## MnIn2GaO6 (P-6m2)
r2SCAN meta-GGA results
theoretical band-gap energy: 0.31 eV

## NiI2 (Fd-3m)
r2SCAN+rVV10 results
theoretical band-gap energy: 1.19 eV
experiment: NiI2 (R-3m): optical gap 1.58 eV (assuming an indirect gap, at 7 K, from a Tauc plot of photocurrent, on a thick exfoliated flake)

## Rb₂LiTlF₆ (#225)
HSE06 hybrid DFT results
theoretical band-gap energy: 5.50 eV

## InI (#63)
DFT (PBE) results
theoretical band-gap energy: 1.38 eV